{"formula": "H4MnO2BrCl", "sg": "Cm", "case": "+1% uniaxial strain along [010]", "xc": "PBE", "maximum local spin moment [μ_B]": 4.120}
{"formula": "NaBiF4", "sg": "R-3m", "xc": "GW (G0W0 from PBE)", "theoretical minimum direct band gap [eV]": 7.022}
{"formula": "ZrSSe", "case": "two-dimensional (2D) nanosheet", "xc": "rSCAN", "remark": "doubtful", "CBM depth below vacuum [eV]": 5.18}
{"formula": "Sn4S5Te2Se", "case": "sheet", "xc": "PBE", "remark": "doubtful", "work function [eV]": 5.07}
{"formula": "Pb4GeSeTe4", "sg": "R3m", "xc": "PBE0", "theoretical energy gap [eV]": 1.31}
{"formula": "Pb2HfTiO6", "sg": "Fm-3m", "case": "+2.25% biaxial strain in the (001) plane", "xc": "SevenNet-l3i5 (machine-learned potential)", "strain energy [meV/atom]": 12.59, "⟨σ_∥⟩ (tension positive) [GPa]": 6.413}
{"formula": "Pd3Co", "sg": "C2/c", "experiment": "Pd3Co (alloy, Fm-3m): saturation moment per atom 0.85 μB (magnetic induction)", "xc": "r²SCAN", "total magnetic moment per atom [μB per atom]": 0.77}
{"formula": "Cs2InCoF6", "sg": "Fm-3m", "xc": "PBEsol", "remark": "doubtful", "V/N [Å^3/atom]": 16.7}